DFT results

When monoclinic MgMnP2O7 in C2 is calculated with r²SCAN+U, the maximum spin moment within an atomic sphere is 4.24 Bohr magnetons. When monoclinic TcI3Cl in C2/m is calculated with r²SCAN+rVV10, the maximum spin moment within an atomic sphere is 1.89 Bohr magnetons. When monoclinic Zr2VS4 in C2/m is calculated with r2SCAN, the maximum spin moment within an atomic sphere is 2.04 Bohr magnetons. When orthorhombic CoF2 in Pbcn is calculated with r²SCAN+U, the maximum spin moment within an atomic sphere is 2.64 Bohr magnetons, the average spin splitting in the highest 1 eV of occupied states is 0.021 eV, the mean spin-splitting energy over the first 1 eV of the unoccupied bands is 0.010 eV and the ΔE (lowest non-altermagnetic order minus lowest altermagnetic order) is 3.8 meV per magnetic atom. As measured, CoF2 (rutile, P42/mnm) has an ordered moment of 2.57 μB (powder, for Co, neutron diffraction).